Task: estimate the rSCAN result for HfWO₅ [I4mm, #107].
Answer: computed energy gap 1.92 eV

Q: What does PBE+D3(BJ) give for Al2SeS [P-6m2] (-3.6% biaxial strain in the (0001) plane, other dimensions held)?
A: The computed energy gap is 1.38 eV.

As measured, MoP (P-6m2) has a band gap of 0 eV (a metal, no gap).
Task: estimate the LAK result for MoP [P-6m2].
Answer: computed energy gap 0.00 eV

Task: estimate the GGA-PBEsol result for Hf₂CuAl₃ [Cm, #8] (-3% biaxial strain in the (001) plane).
Answer: computed energy gap 0.00 eV

Task: estimate the r²SCAN result for KBiNb2O6 [Fm-3m].
Answer: computed energy gap 0.00 eV

When Al0.40In0.60N (alloy, P63mc) is measured, the optical gap is 2.3 eV (film, 298 K, apparent gap, high residual carrier concentration, optical transmittance).
Task: estimate the GGA-PBEsol result for In3Al2N5 [Imm2].
Answer: computed energy gap 0.68 eV

Task: estimate the HSE result for huntite-type YGa₃B₄O₁₂.
Answer: computed energy gap 6.34 eV

Q: What does SCAN give for Li₂CuO₂ (lithium cuprate) [C2/c, #15] (-0.5% uniaxial strain along [100])?
A: The computed energy gap is 0.00 eV.

As measured, unstrained CoSb2 (P21/c) has a band gap of 0.17 eV (thermal gap).
Q: What does GGA-PBEsol give for marcasite-type cobalt diantimonide (-1% uniaxial strain along [010])?
A: The computed energy gap is 0.00 eV.

Q: What does HSE give for Sb₄PO₄I [C2/m, #12]?
A: The computed energy gap is 0.44 eV.

Measurements on Mg0.25Zn0.75O (alloy, wurtzite, P63mc) find a band gap of 3.8 eV (film, 300 K, optical absorption).
Task: estimate the GGA-PBE result for MgZn3O4 [Cm].
Answer: computed energy gap 1.35 eV

Task: estimate the mBJ result for In₂SiGeO₇ [Cm, #8].
Answer: computed energy gap 4.68 eV

Q: What does PBE+D3(BJ) give for CdSnMgO₃ [P4mm, #99]?
A: The computed energy gap is 0.86 eV.

Task: estimate the PBEsol+SOC result for SnSi7 [P-43m] (+1% uniaxial strain along [110]) (remark: doubtful: the gap is so narrow that the bands may be crossed or inverted).
Answer: computed energy gap 0.04 eV

Task: estimate the HSE06@PBE result for ferruccite (sodium fluoroborate) [Cmcm, #63].
Answer: computed energy gap 10.34 eV

Q: What does GGA-PBE give for Ta2HfN3 [P-6m2] (on the lattice of Ta2NbN3)?
A: The computed energy gap is 0.00 eV.